Calculated properties

crystal	space group	system	functional	remark	result	lab value
BeHg3S4	P-43m	+2.4% biaxial strain in the (001) plane	DFT-r2SCAN	-	V/N 22.9 Å³ per atom	-
ordered Sr₁.₅Ca₁.₅As₂N	P-62m, no. 189	-	PET-OMAD-S+D3(BJ) (machine-learned potential)	-	C44 11.03 GPa; Poisson's ratio (Voigt–Reuss–Hill average) 0.335; longitudinal sound speed in the polycrystalline material 4.319 km s⁻¹; polycrystalline transverse sound velocity 2.150 km s⁻¹; Debye temperature from elastic constants 254.3 K	-
BiAsTe	Pnma	-	r²SCAN+D3(BJ)	doubtful: it includes the strain energy of another functional's geometry	E_form -0.05 eV per atom	-
BaAuP	P-6m2, no. 187	[0001] axis strained uniaxially by +1.5%	DFT (LDA)	-	density of electronic states g(E) within roughly 0.2 eV on either side of the Fermi level 0.191 states/eV per atom; E_strained − E_unstrained 1.600 meV/atom; uniaxial stress (tension positive) 1.166 GPa	-
SnMn₂F₆	P-31m, no. 162	-	DFT-PBEsol	-	maximum local spin moment 4.540 μB	-
ordered Zr₀.₅Ti₀.₅O₂	Pmmm, no. 47	[010] axis strained uniaxially by +1.2%	DFT-r2SCAN	-	a 3.113 Å; unit-cell parameter b 6.769 Å; cell length c 6.736 Å; theoretical density 4.752 g/cc; ⟨d_NN⟩ 2.015 Å; minimum first-shell distance around O 1.986 Å	unstrained Zr0.5Ti0.5O2 (orthorhombic, Pbcn): density 5.15 g/cm³ (theoretical density from unit cell)
MoSeTe	P6₃mc, no. 186	-	rev-vdW-DF2	-	E_form -0.45 eV per atom	-
NiFe2Se4	C2/m	-	DFT (LDA)	-	magnetic moment 0.50 Bohr magnetons per atom	-
Ag₂ZnSi₂	C2/m, no. 12	-	HISS	-	density of electronic states g(E) within roughly 0.2 eV on either side of the Fermi level 0.245 states/eV per atom	-
Sr₂Pt₄AgSb₃	P-4m2, no. 115	-	DFT-r2SCAN	doubtful	density of electronic states g(E) within roughly 0.2 eV on either side of the Fermi level 0.362 states/eV per atom	-
InB₄P₃As₂	R3m, no. 160	-	rev-vdW-DF2	-	reflectance (589 nm) 30.37 %; RI at 589 nm 2.674; imaginary part of the refractive index at 589 nm 1.365; RI at 193 nm 2.160; imaginary part of the refractive index at 193 nm 2.738	-
ScNbP₂	P4/mmm, no. 123	-	PET-OMAD-S (machine-learned potential)	-	VRH shear modulus G 58.54 GPa; Young's modulus (Voigt–Reuss–Hill average) 152.5 GPa; C11 204.9 GPa; C12 138.2 GPa; C13 42.10 GPa; C33 303.0 GPa	-
Li₂CdGe	Fm-3m, no. 225	-	DFT (LDA)	-	bulk elastic modulus 56 GPa	-
Mo₃P₂	P4/mbm, no. 127	-	DFT-PBEsol	-	V/N 13.8 Å³ per atom	-
UAu₂Sn	R-3m, no. 166	[1-100] axis strained uniaxially by +2.25%	DFT-PBEsol	-	V/N 21.0 Å³ per atom	unstrained UAu2Sn (Fm-3m): volume 21.10 Å³/atom (diffraction)
orthorhombic FeSi₂	-	-	HISS	-	V/N 11.8 Å³ per atom	volume 12.54 Å³/atom (diffraction)
2H-TaSe2	P63/mmc	+2.4% uniaxial strain along [1-100], other dimensions held	r²SCAN+D3(BJ)	-	⟨d_NN⟩ 2.596 Å; minimum first-shell distance around Se 2.596 Å; maximum first-shell Se–neighbour separation r_max 2.614 Å	-
Cu₂MnAlO₄	P-3m1, no. 164	-	CHGNet 0.3.0 (machine-learned potential)	-	V/N 11.0 Å³ per atom	-
CeNiHg	P-62m	-	SevenNet-l3i5 (machine-learned potential)	-	E_form -0.34 eV per atom	-
Sc₄NiPt₂Cu	R-3m, no. 166	-	DFT-PBEsol	-	density of electronic states g(E) within roughly 0.2 eV on either side of the Fermi level 0.646 states/eV per atom	-
Zr₂VAl₃	R-3m, no. 166	ferromagnetic (10-11) planes stacked antiferromagnetically	DFT (LDA)	-	magnetic moment 0.00 Bohr magnetons per atom	-
Nb₃Mo₂VC₂N₄	Cm, no. 8	-	DFT-r2SCAN	-	theoretical density 7.995 g/cc; ⟨d_NN⟩ 2.155 Å; a 12.45 Å; unit-cell parameter b 2.908 Å; cell length c 7.590 Å; lattice parameter β (conventional cell) 114.6 degrees	-
rock-salt KBr	-	[111] axis strained uniaxially by +3%	DFT-PBEsol	-	E_strained − E_unstrained 1.339 meV/atom; uniaxial stress (tension positive) 0.437 GPa	-
Cd₆SSe₂Te₃	Pmm2, no. 25	-	DFT-r2SCAN	-	hole effective mass (harmonic mean over directions) 0.228 m_0; VRH shear modulus G 14.69 GPa; Young's modulus (Voigt–Reuss–Hill average) 39.86 GPa; Poisson's ratio (Voigt–Reuss–Hill average) 0.357; longitudinal sound speed in the polycrystalline material 3.460 km s⁻¹	-